Formula; Symmetry; System; lab value; Method; Remark; Magnetic moment [μB/atom]
wolframite NiO4W; -; (010) in-plane biaxial strain of -0.75%; -; optB88-vdW; not the ground state; 0.33
MoO6TiV2; #146; (11-20) in-plane biaxial strain of +2.4%; -; HSE06; doubtful; 0.20
full-Heusler MnRu2Sn; -; -; -; WC; not the ground state; 0.77
BaNNd3; #221; -; -; HISS; -; 2.31
Ge4Ni2VZr; #99; -; -; r2SCAN+rVV10; -; 0.21
KFeO6Cl; P312; -; -; HSE06; -; 0.22
CoH6Pt; #148; -; -; PBEsol; -; 0.11
B2FeMn; #38; (001) in-plane biaxial strain of +4.5%; unstrained B2FeMn (alloy, Pnma): saturation moment per atom 0.6816 μB (magnetometry); HSE06; -; 1.35
VBrCl; P3m1; -; -; HSE06+D3(BJ); not the ground state; 1.00
Cu2O3S3Si2; #25; -; -; PBEsol+D3(BJ); -; 0.00
La6MnN2Zn; #139; -; -; vdW-DF2; -; 0.33
Fe2NiPd3; #12; -; -; PBEsol+SOC; -; 1.27
Ir3Mn; #10; -; -; r2SCAN; -; 0.00
F6FeTa; #225; -; -; mBEEF; -; 0.38
CeCl2H; #194; -; -; HSE06+D3(BJ); -; 0.25
Cu3Au-type Ni3Pt; -; (110) in-plane biaxial strain of -2%; "unstrained Ni3Pt (Cu3Au type (L1_2), ordered, Pm-3m): saturation moment per atom 0.38 μB (annealed, ordered; extrapolated to 0 K)"; LDA; -; 0.41
NbV3Au4; I4/mmm; -; -; r2SCAN; -; 0.67
Al2Co3Cu; #99; -; -; BEEF-vdW; -; 0.43
CuO7P2Zn; #1; -; -; PBEsol+U; -; 0.09
CMn3Pt; #115; keeping the Mn3PtN lattice; -; rev-vdW-DF2; -; 0.00
Cu2CrBr6; R-3; -; -; LDA; -; 0.24
MnFePtAl; F-43m; -; -; r2SCAN+rVV10; doubtful: the run may have ended in a false, metastable or unconverged electronic or spin state; 1.45
Ba2Mn2O8Sr; #166; -; -; PBEsol; -; 0.31
FeKO6Y2; #148; -; -; HSE06; -; 0.30
BaEu3Zn2; P4mm; -; -; r2SCAN; -; 3.72
Ca5O6V; #12; uniaxial ε_[010] = +2%, ε⊥ = 0; -; vdW-DF-C09; not the ground state; 0.25
Co2FePt; #123; -; -; PBEsol; -; 1.60
AgMnO2; #12; under biaxial strain of +2% in the (100) plane, other dimensions fixed; -; mBEEF; not the ground state; 1.00
L12 CrPd3; -; -; -; HSE06; -; 0.11
DyMn2O6; P-31m; -; -; r2SCAN; -; 0.00
BiS2Ti; #187; +5.4% shear deformation between [11-20] and [0001]; -; r2SCAN+SOC; -; 0.21
Ca2O6RuZn; #87; -; -; PBEsol+SOC; -; 0.20